compound; symmetry; system; theory; remark; result; experiment
In3Al2BN6; P3m1, #156; -; HSE06@PBE; -; calculated band gap 1.65 eV; -
BaCaAsI; Pmm2, #25; -; HSE06; -; calculated band gap 1.24 eV; -
InAgO (indium silver oxide); P4/mmm, #123; -; GGA-PBE; -; volume 18.2 Å³/atom; -
InTe; Pnnm; -; GGA-PBEsol; without LO-TO splitting; highest zone-center phonon 163 cm-1; -
ThIn4C4 (thorium indium carbide); I4/m, #87; -; GGA-PBEsol; without LO-TO splitting; highest zone-center phonon 573 cm-1; -
SnO (tin monoxide); -; free-standing 2D crystal; GGA-PBEsol; -; ionization potential 5.51 eV; -
intermetallic Pt3Zn3Sn2; P-6m2, #187; +3% biaxial strain in the (0001) plane, other dimensions held; GGA-PBEsol; -; "mean distance to the nearest neighbour 2.711 Å; shortest distance from Sn to its first shell of neighbours 2.789 Å; longest distance from Sn to its first shell of neighbours 3.128 Å"; -
Ti5NbC3N3; Cm; -1.6% uniaxial strain along [100]; r²SCAN; -; "longest distance from C to its first shell of neighbours 2.173 Å; mean transverse strain 0.369 %"; -
NbS2 (niobium disulfide); -; free-standing 2D crystal; GGA-PBEsol; -; work function 6.09 eV; -
ordered BaSn0.5Ge0.5F6; C2/m, #12; -; PET-MAD-S 1.6 (machine-learned potential); -; formation energy -3.39 eV/atom; -
YScO3 (yttrium scandate); R32, #155; -; GGA-PBEsol; -; "lowest optical phonon at the zone centre (negative if imaginary) 165.2 cm⁻¹; mean electronic relative permittivity 4.525; long-wavelength refractive index (mean over directions) 2.127; birefringence (extraordinary less ordinary index) -0.069"; -
L10 NiPd; -; -; GGA-PBE; -; "density of states within about 0.2 eV of the Fermi level 1.671 states/eV per atom; mean Fermi velocity 2.715 10⁵ m/s; spin polarisation near the Fermi level -76.99 %; largest spin moment on one atom 0.774 μB"; -
Zr3MnO8 (zirconium manganese oxide); Fmm2, #42; -; r²SCAN; -; magnetic moment 0.00 μB/atom; -
CsLiMoS4 (cesium lithium molybdenum sulfide); F-43m, #216; -; GGA-PBEsol; -; volume 39.5 Å³/atom; -
IrCuAs2I2; P21/c; at 8 GPa; LDA; -; volume 19.3 Å³/atom; -
Nb2Zr2TiN5 (niobium zirconium titanium nitride); R-3m, #166; -; SCAN; doubtful: the k-mesh, or the interpolation on it, may be too coarse; density of states within about 0.2 eV of the Fermi level 0.350 states/eV per atom; -
rock salt quicklime; Fm-3m, #225; at 0.5 GPa; GGA-PBE; without LO-TO splitting; highest zone-center phonon 259 cm-1; CaO (Fm-3m) at ambient pressure: highest zone-centre phonon = 295 cm⁻¹ (infrared dielectric response)
fcc nickel; -; -; GGA-PBEsol; -; magnetic moment 0.61 μB/atom; saturation moment per atom = 0.62 μB (0 K)
ordered Ta0.5Nb0.5P2; Cm, #8; +1.5% uniaxial strain along [100]; GGA-PBE; -; "lattice constant a 9.033 Å; lattice constant b 3.283 Å; lattice constant c 7.549 Å; density 6.785 g/cm³; mean distance to the nearest neighbour 2.479 Å; shortest distance from Nb to its first shell of neighbours 2.581 Å"; -
YTaO4 (yttrium tantalate); P-4m2, #115; -; GGA-PBEsol; -; formation energy -3.36 eV/atom; YTaO4 (M' monoclinic, P2/c): formation enthalpy = -2067 kJ/mol, or -3.571 eV/atom (powder, 298 K, oxide melt solution calorimetry with literature oxide enthalpies)
ordered Mg0.5Hg0.5I2; P-4m2, #115; -; r²SCAN+rVV10; -; hole mass (harmonic mean over directions) 0.849 m_e; -
TiO2 (titanium dioxide); P3_221, #154; -; MACE-MPA-0 (machine-learned potential); without LO-TO splitting; highest zone-center phonon 922 cm-1; TiO2 (rutile, P42/mnm): highest zone-centre phonon = 826 cm⁻¹ (single crystal, B2g mode)
In2GaAsSb2; Pmn2_1, #31; +2.4% uniaxial strain along [100]; PET-OMat-S (machine-learned potential); -; volume 32.2 Å³/atom; -
CrNbO4 (chromium niobate); I-4m2, #119; -; revTPSS; -; magnetic moment 0.50 μB/atom; -
baddeleyite-type hafnia; -; -2% uniaxial strain along [001]; PET-MAD-S 1.6 (machine-learned potential); -; volume 11.4 Å³/atom; unstrained HfO2 (P21/c): volume = 11.53 Å³/atom (diffraction)
Al4P2AsSb; R3m; -; GGA-PBE; without LO-TO splitting; highest zone-center phonon 435 cm-1; -
HfZr2GeO8; C222, #21; -; HSE06; -; calculated smallest direct gap 5.394 eV; -
GeSi9; R3m; -; Tersoff (force field); -; "elastic constant C44 46.42 GPa; Poisson's ratio (Hill average) 0.267; Vickers hardness (empirical estimate) 7.952 GPa; longitudinal speed of sound in a polycrystal 7.883 km/s; transverse speed of sound in a polycrystal 4.445 km/s; elastic Debye temperature 539.9 K"; -
ordered Zr0.5Ti0.5Si2; Pmmn, #59; +2% biaxial strain in the (010) plane; LDA; -; "density of states within about 0.4 eV of the Fermi level 0.280 states/eV per atom; energy relative to the unstrained cell 9.455 meV/atom; mean in-plane stress, positive in tension 4.986 GPa"; -
Ta3CrO8 (tantalum chromium oxide); Immm, #71; -; r²SCAN; doubtful: it includes the strain energy of another functional's geometry; formation energy -2.85 eV/atom; -
MgLuIn3Zn3; P-4m2; -; PET-OMat-S (machine-learned potential); without LO-TO splitting; highest zone-center phonon 210 cm-1; -
MgNiTe4 (magnesium nickel telluride); P2_1/c, #14; -; GGA-PBEsol; -; volume 24.8 Å³/atom; -